In<sub>5</sub>N<sub>2</sub>P<sub>2</sub>As [I-4m2]
functional: PET-OMAD-S (machine-learned potential)
wavenumber of the lowest-lying optical phonon at the Brillouin zone centre (negative if imaginary): 40.90 cm^-1

TaMoCSn [Pmm2]
functional: PET-OMAD-S (machine-learned potential)
atomic volume: 17.7 Å³/atom

fcc Ir
functional: r2SCAN meta-GGA
C<sub>44</sub>: 273.0 GPa
Voigt-Reuss-Hill Poisson ratio ν<sub>VRH</sub>: 0.242
polycrystalline P-wave velocity: 5.574 km/s
S-wave velocity of the polycrystalline material: 3.250 km/s
elastic-constant Debye temperature T<sub>D</sub>: 442.2 K
lab value: C44 256 GPa (fcc, 298 K), Poisson's ratio 0.26 (fcc, 298 K, annealed), longitudinal speed of sound 5380 m/s (fcc, 293 K), transverse speed of sound 3042 m/s, or 3.042 km/s (polycrystal, 293 K), Debye temperature 420 K (cubic)

ZnO [F-43m], -1.5% uniaxial strain along [111]
functional: RPBE
atomic volume: 12.6 Å³/atom
lab value: unstrained ZnO (P63mc): volume 11.90 Å³/atom (298 K, diffraction)

SrMnSn2 [I4/mmm]
functional: GGA-PBE
remark: not the ground state
magnetization M: 0.83 Bohr magnetons per atom

Ge4Si [Imma]
functional: GGA-PBEsol
a-axis lattice constant: 3.983 Å
cell length b: 3.987 Å
cell parameter along the c axis: 28.14 Å
ρ: 4.735 g/cc
mean nearest-neighbour distance: 2.432 Å
shortest Ge–neighbor distance in the first coordination shell: 2.421 Å

lithium niobium sulfide LiNbS<sub>3</sub> [R3c]
functional: PET-OMAD-S+D3(BJ) (machine-learned potential)
atomic volume: 17.8 Å³/atom

Ge<sub>3</sub>Sn<sub>3</sub>N<sub>8</sub> [Pm]
functional: TPSS
remark: doubtful
directional harmonic mean hole mass ⟨1/m<sub>h</sub>*⟩⁻¹: 2.111 m_0

FePtNi<sub>2</sub> intermetallic [R-3m]
functional: r2SCAN+rVV10
magnetization M: 1.15 Bohr magnetons per atom

HfZr<sub>3</sub>S<sub>2</sub>Se<sub>6</sub> [Pm]
functional: PBE+D3(BJ)
remark: doubtful: the gap is so narrow that the bands may be inverted
average electron effective mass: 0.42 m_0

CoAl [R-3m], +2% biaxial strain in the (0001) plane, other dimensions held
functional: LAK
average DOS within approximately ±0.2 eV of the Fermi level: 0.486 states/eV per atom
average v<sub>F</sub>: 4.644 10⁵ m/s
spin polarization near the Fermi level: -45.16 %
maximum atom-resolved spin moment: 1.611 μB

Hf<sub>2</sub>Si<sub>2</sub>PI [P4mm], +2% uniaxial strain along [001]
functional: GGA-PBEsol
E<sub>strained</sub> − E<sub>unstrained</sub>: 1.464 meV atom⁻¹
uniaxial stress σ (positive in tension): 1.160 GPa

AuAlSb₄O₁₂ [P2/m], +1.6% biaxial strain parallel to (010), zero out-of-plane strain
functional: AM05
calculated energy band gap: 0.00 eV

Sb<sub>4</sub>S<sub>3</sub>Se<sub>3</sub> [Pm]
functional: PBE+D3(BJ)
directional harmonic mean hole mass ⟨1/m<sub>h</sub>*⟩⁻¹: 0.530 m_0

hafnium zirconium oxide HfZr<sub>3</sub>O<sub>8</sub> [P-4m2], +2.4% uniaxial strain along [001]
functional: GGA-PBEsol
average electron effective mass: 0.91 m_0

BAs [P-6m2]
functional: rev-vdW-DF2
C<sub>33</sub>: 24.23 GPa
C<sub>44</sub>: 5.71 GPa

Li<sub>2</sub>PBiO<sub>6</sub> [R3]
functional: GGA-PBEsol
average electron effective mass: 0.55 m_0

L21 Ru<sub>2</sub>FeSn, -2.4% biaxial strain in the (001) plane
functional: SevenNet-l3i5 (machine-learned potential)
atomic volume: 14.7 Å³/atom
lab value: unstrained Ru2FeSn (Fm-3m): volume 14.91 Å³/atom (diffraction)

ZrTaAl<sub>2</sub> intermetallic [P3m1]
functional: PET-MAD-S 1.6 (machine-learned potential)
wavenumber of the lowest-lying optical phonon at the Brillouin zone centre (negative if imaginary): -30.75 cm^-1

anatase (TiO<sub>2</sub>)
functional: HSE06 hybrid DFT
calculated smallest valence-to-conduction band gap at the same k-point: 4.019 eV
lab value: smallest direct gap 3.98 eV (anatase, experiment quoted from earlier work)

ZnSnSb2 [I-42d], +1.6% uniaxial strain along [001]
functional: BLYP+D3
E<sub>strained</sub> − E<sub>unstrained</sub>: 1.191 meV atom⁻¹
uniaxial stress σ (positive in tension): 0.733 GPa

gallium nitride GaN [P6<sub>3</sub>/mmc]
functional: PBE0@PBE
calculated smallest valence-to-conduction band gap at the same k-point: 3.057 eV
lab value: GaN (wurtzite, P63mc): band gap 3.44 eV (300 K)

gallium aluminum nitride Ga<sub>2</sub>AlN<sub>3</sub> [C2/m]
functional: r2SCAN+SOC
directional harmonic mean hole mass ⟨1/m<sub>h</sub>*⟩⁻¹: 0.659 m_0

WZ InP
functional: PBEsol0
calculated smallest valence-to-conduction band gap at the same k-point: 2.094 eV
lab value: InP (P63mc): band gap 1.42 eV (nanostructure, 300 K, photoluminescence)